Computed values

Co6WTa (P-6m2, No. 187) by DFT (LDA) (remark: without LO-TO splitting) -> ω_max(Γ) 320 cm⁻¹
Mn3Na2K2O6 (P-1, No. 2) by PBE+U -> mean atomic volume 17.1 Å3/atom
zirconium(IV) sulfide (ZrS2) (I4_1/amd, No. 141) by GFN1-xTB (tight binding) -> mean atomic volume 24.0 Å3/atom
cubic calcium titanium oxide by PW91 -> calculated direct band gap 2.391 eV; vs observed: CaTiO3 (orthorhombic perovskite, Pnma): smallest direct gap 3.5 eV (Gamma-Gamma, approximate)
In6AlAs7 (R3m) by PET-MAD-S 1.6+D3(BJ) (machine-learned potential) -> incompressibility 60 GPa
InSbSeTe2 (R3m, No. 160), -1.5% biaxial strain in the (0001) plane by PET-MAD-S 1.6+D3(BJ) (machine-learned potential) -> strain-induced change in total energy 3.544 meV/atom, avg. in-plane stress (+ = tension) -1.217 GPa
Mg2PI (R3m, No. 160) by PBE+D3(BJ) -> electron effective mass m* 0.19 mₑ
C5Si3 (P3m1, No. 156) by DFT-PBEsol -> mean atomic volume 9.1 Å3/atom
NbInP2Br2 (P2/m, No. 10) by PBE+D3(BJ) -> a-axis length 6.069 Å, lattice constant b 3.513 Å, unit-cell parameter c 6.901 Å, D_calc 4.885 g/cc, mean NN distance 2.552 Å, angle between the a and c axes of the conventional cell 97.13 deg
PtRu2Co3Si3 (Amm2, No. 38) by DFT-PBEsol -> calculated energy gap 0.00 eV
2H-WSe2 (P63/mmc), at 4 GPa by DFT (LDA) (remark: without LO-TO splitting) -> ω_max(Γ) 314 cm⁻¹; vs observed: WSe2 (P63/mmc) at ambient pressure: highest zone-centre phonon 310 cm⁻¹ (resonant Raman scattering)
WC (Cmcm), -2.4% uniaxial strain along [100] by SevenNet-l3i5 (machine-learned potential) -> strain-induced change in total energy 7.780 meV/atom, uniaxial stress (tension positive) -9.788 GPa
dolomite MgCaC2O6, -1.2% biaxial strain in the (0001) plane by PET-OMAD-S (machine-learned potential) -> strain-induced change in total energy 1.970 meV/atom, avg. in-plane stress (+ = tension) -2.439 GPa
lanthanum trifluoride (LaF3) (Pnma, No. 62), +1% uniaxial strain along [100], other dimensions held by DFT-PBE -> lowest q = 0 optical phonon frequency ν_opt (minus sign if imaginary) 74.38 cm⁻¹
YLuO3 (P3m1, No. 156) by DFT-PBEsol (remark: doubtful) -> d_max from Lu to its first coordination shell 2.215 Å
nickel monoaluminide (NiAl) (Pm-3m, No. 221), on the lattice of PdAl by LAK -> net spin moment 0.00 μB/atom
L12 Fe3Pd (Pm-3m), at 3 GPa, started as P4/mmm by RPBE -> net spin moment 2.10 μB/atom
ordered Si0.5Ge0.5 (I-4m2, No. 119) by PET-MAD-S 1.6 (machine-learned potential) -> mean atomic volume 21.4 Å3/atom
Sn2LaKO6 (Fm-3m, No. 225) by DFT-PBE -> Debye temperature derived from elastic moduli 513.6 K
Au2In (P63/mmc) by optB86b-vdW -> DOS within ~0.2 eV of EF 0.276 states/eV per atom
Mo5WN6 (C2/m, No. 12) by DFT-PBEsol -> minimum first-shell coordination distance d_min of W 2.151 Å, d_max from W to its first coordination shell 2.154 Å
RuVSi (F-43m, No. 216), on the lattice of VNiSi by DFT-r2SCAN -> DOS within ~0.2 eV of EF 1.269 states/eV per atom, Fermi velocity averaged over the Fermi surface 2.703 10⁵ m/s
ordered ZrSi0.5Ge0.5 (Immm, No. 71), on the lattice of Ti2SiGe by DFT-r2SCAN -> DOS within ~0.2 eV of EF 0.382 states/eV per atom, Fermi velocity averaged over the Fermi surface 5.908 10⁵ m/s
ordered NiGe0.125Si0.875 (Pm, No. 6), +2% biaxial strain in the (100) plane, other dimensions held by DFT-PBEsol -> mean NN distance 2.296 Å, minimum first-shell coordination distance d_min of Ge 2.349 Å, d_max from Ge to its first coordination shell 2.776 Å